DFT results

Within GGA-PBEsol, Ti3C2N (Immm, orthorhombic) (P = 3 GPa) is found to have a N(E) within ~0.2 eV of EF of 0.259 states/eV per atom.

Within PBEsol+SOC, Co2NiAl2 (R3m, rhombohedral) is found to have a theoretical Eg of 0.0 eV.

Al5N2PAs2 (R3m, rhombohedral) (ordered R3m structure with 40% unlike-atom pairs) was studied in r²SCAN, where its cell volume per atom equals 17 Å3/atom.

Within WC, PtCuGaCd (F-43m, cubic) is found to have a N(E) within ~0.2 eV of EF of 0.305 states/eV per atom and an average band velocity magnitude at EF of 10.73 10⁵ m/s.

TaMo (C2/m, monoclinic) was studied in r²SCAN, where its formation energy from the elements equals -0.2 eV per atom.

HfSn3S6Se2 (P3m1, trigonal) was studied in r2SCAN+rVV10, where its conduction-band effective mass equals 0.50 m_e.

Within vdW-DF-cx, γ-MgH2 (Pbcn) (-0.8% uniaxial strain along [010]) is found to have a conduction-band effective mass of 0.51 m_e.

Within HSE, β-Ag3VO4 is found to have a cell volume per atom of 16 Å3/atom. Experiment gives Ag3VO4 (C2/c) a volume of 14.58 Å³/atom (100 K, diffraction).

CaCdGa3 (I-4m2) was studied in r2SCAN+SOC, where its cell volume per atom equals 21 Å3/atom.

Cu2B2SSe3 (P1, triclinic) was studied in HSE, where its theoretical Eg equals 2.4 eV.

LaGa2 (P6/mmm, hexagonal) (-2% axial strain in the [1-100] direction) was studied in r²SCAN (remark: without LO-TO splitting), where its highest Γ-point phonon frequency equals 257 1/cm.

YPd2Sn2 (I4/mmm, tetragonal) was studied in r2SCAN+SOC, where its N(E) within ~0.2 eV of EF equals 0.487 states/eV per atom.

Within HSE, Ca3NbAu4 (P4/mmm, tetragonal) is found to have a theoretical Eg of 0.0 eV.

Within r²SCAN, Hf6PtSn (P-3) is found to have a theoretical Eg of 0.0 eV.

Within WC, CrCo2Ge (P4/mmm, tetragonal) (biaxially strained by +1.6% in the (110) plane) is found to have a N(E) within ~0.2 eV of EF of 0.516 states/eV per atom, an average band velocity magnitude at EF of 2.307 10⁵ m/s, a spin polarization near EF of 86.51 % and a largest atomic spin magnetic moment of 1.995 Bohr magnetons.

LaAg2AlPb (I4mm, tetragonal) (ordered I4mm structure with 50% unlike-atom pairs) was studied in PET-MAD-S 1.6 (machine-learned potential), where its cell volume per atom equals 23 Å3/atom.

Within GGA-PBEsol, IrPb2 (Fm-3m, cubic) (lattice parameters set to IrSn2 values) is found to have a N(E) within ~0.2 eV of EF of 0.361 states/eV per atom and an average band velocity magnitude at EF of 8.435 10⁵ m/s.

Within r2SCAN+rVV10, ZrSnPt2Se8 (P1, triclinic) is found to have a cell volume per atom of 24 Å3/atom.

moganite (SiO2) (+1.5% axial strain in the [100] direction) was studied in r²SCAN, where its cell volume per atom equals 13 Å3/atom. When unstrained SiO2 (C2/c) is measured, the volume is 12.67 Å³/atom (298 K, diffraction).

Within EAM (force field), W2Mo5Co (Pmmm, orthorhombic) is found to have a lowest zone-centre optic mode frequency (negative when imaginary) of 93.15 1/cm.

Within r²SCAN, Sc4BiSe3 (Pmmm, orthorhombic) is found to have a cell length a of 3.950 Å, a lattice parameter b of 5.633 Å, a lattice parameter c of 7.951 Å, a ρ of 5.874 g/cc, an avg. NN distance rNN of 2.752 Å and a minimum first-shell distance around Bi of 2.816 Å.

Within HSE, ScBiO2 (R-3m, rhombohedral) is found to have a theoretical Eg of 0.0 eV.

Zr4NbCN4 (R3m, rhombohedral) (biaxially strained by +2.4% in the (0001) plane) was studied in GGA-PBEsol (remark: doubtful: the k-mesh, or the interpolation on it, may be too coarse), where its N(E) within ~0.2 eV of EF equals 0.330 states/eV per atom.

Within MS0, anti-CdI2-type Ti2O is found to have a N(E) within ~0.2 eV of EF of 0.322 states/eV per atom and an average band velocity magnitude at EF of 4.383 10⁵ m/s.